First-principles data

Q: What does PET-OMat-S+D3(BJ) (machine-learned potential) give for zinc-blende ZnTe?
A: The cell volume per atom is 28.2 A^3/atom.
As measured, it has a volume of 28.08 Å³/atom (diffraction).

Task: estimate the MS-B86bl result for NaAlAsH [P63mc] (+1% uniaxial strain along [11-20]).
Answer: cell volume per atom 19.6 A^3/atom

Q: What does HISS give for Mo₂Si [I4/mcm]?
A: The cell volume per atom is 14.1 A^3/atom.

Q: What does GFN1-xTB (tight binding) give for wurtzite AlP [P63mc] (+1.6% biaxial strain in the (0001) plane)?
A: The cell volume per atom is 22.0 A^3/atom.